Compound	Space group	Case	Method	Remark	Computed energy band gap [eV]	experimental value
Cs2As2TeSSe4	P1	-	hybrid DFT (HSE06)	doubtful: it relaxed to a cell whose proportions differ from the given one's by over 8%	1.14	-
MoV2S6	R-3	-	HISS	-	0.00	-
Al3P2As	Imm2	+1.5% biaxial strain in the (100) plane	B1WC	-	2.08	-
hcp Al	P63/mmc	-	HISS	-	0.00	Al (phase not stated): band gap 0 eV (a metal, no gap)
Nb2SSe3	P3m1	-	vdW-DF-C09	-	0.00	-
SnGe	P-3m1	-0.8% biaxial strain in the (0001) plane	hybrid DFT (HSE06)	-	0.00	-
Ta3In	Pm-3n	-	DFT (PBEsol)	-	0.00	-
Si5C3Ge2	I-4m2	-0.8% biaxial strain in the (001) plane	hybrid DFT (HSE06)	-	0.00	-
ZrMo2O8	Pmn21	+1% uniaxial strain along [001]	r²SCAN+SOC	-	3.63	-
Ti2NbTaC2	P3m1	-	LDA+SOC	-	0.00	-
SnTe2	R-3m	on the lattice of ZrTe2	HSE06+D3(BJ)	-	0.00	-
RuPSe	P21/c	+1.5% biaxial strain in the (001) plane	DFT (LDA)	-	0.33	-
AlTiSi	Cmcm	-	HSE12	-	0.00	-
ZnFr2H4	I4/mmm	-	DD-r²SCANH	-	2.95	-
TlRb4F5	I4	-	WC	-	4.47	-
AlTlZnSe3Te	P1	-0.5% biaxial strain in the (001) plane	evGW@r²SCAN	-	1.63	-
CdNaCsTe2	I-4m2	-	r²SCAN-L	-	1.56	-
ZnTa2O6	P42/mnm	+3% uniaxial strain along [001]	hybrid DFT (HSE06)	-	4.37	unstrained ZnTa2O6 (Pbcn): band gap 4.36 eV
AuAgAl2	P4/mmm	-	DFT (LDA)	-	0.00	-
MgY3	Pm-3m	-	hybrid DFT (HSE06)	-	0.00	-
PdTe2	P-3m1	+2% uniaxial strain along [11-20], other dimensions held	rev-vdW-DF2	-	0.00	unstrained PdTe2 (P-3m1): band gap 0 eV (a metal, no gap)
Mn2Ge	P63/mmc	+1% biaxial strain in the (0001) plane, other dimensions held	WC	-	0.00	-
AuRbO2	Cmcm	-	hybrid DFT (HSE06)	-	3.35	-
Ag2CaGeS4	I222	-0.75% uniaxial strain along [100]	MS0	-	0.88	-